## zinc-blende GaP in F-43m
SCAN results
harmonic average of the effective mass of holes over crystal directions: 0.218 m₀
lab value: hole mass 0.67 m_e (300 K)

## ordered Sn$_{0.5}$Si$_{0.5}$O$_2$ in I$\bar{4}$
DFT-PBEsol results
incompressibility: 20 GPa

## D022 TaAl$_3$ in I4/mmm
DFT-r2SCAN results
c-axis resistivity–mean free path product: 46.24 10⁻¹⁶ Ω m²

## inverse perovskite K$_3$AuO, at 3 GPa
DFT-PBE results
volume per atom: 27 Å3/atom
lab value: K3AuO (Pm-3m) at ambient pressure: volume 28.78 Å³/atom (diffraction)

## rock-salt BaSe in Fm-3m, at 4 GPa
PET-OMat-S (machine-learned potential) results
volume per atom: 34 Å3/atom
lab value: BaSe (Fm-3m) at ambient pressure: volume 35.94 Å³/atom (diffraction)

## TiSiC$_2$ in P$\bar{4}$m2, on the lattice of GeSiC2
DFT-PBEsol results
average nearest-neighbor distance: 1.912 angstrom
average Ti-site bond length (4 nearest neighbors): 1.991 angstrom

## hcp Ti, at 5 GPa
DFT-PBE results
min. optical phonon freq. at Γ (imag. as negative): 128.1 cm-1

## YNi$_2$Si$_2$ in I4/mmm
DFT-PBEsol results
incompressibility: 149 GPa

## CaAlSiH in P3m1, -1% biaxial strain in the (0001) plane
revPBE+D3(BJ) results
harmonic average of the effective mass of holes over crystal directions: 0.264 m₀
energy difference ΔE with respect to the unstrained lattice: 2.049 meV atom⁻¹
avg. in-plane stress (+ = tension): -2.055 GPa

## ordered GaP$_{0.5}$As$_{0.5}$ in P3m1
r2SCAN+D4 results
volume per atom: 21 Å3/atom

## Hf$_2$TaC$_2$N in P$\bar{3}$m1
optB88-vdW results
density of states within about 0.2 eV of the Fermi energy: 0.247 states/eV per atom

## RbO3Cl in R3m
MACE-MPA-0+D3(BJ) (machine-learned potential) results
remark: doubtful: it relaxed to a cell whose proportions differ from the given one's by over 8%
E$_{form}$: -1.0 eV per atom
lab value: formation enthalpy -392.4 kJ/mol (298 K)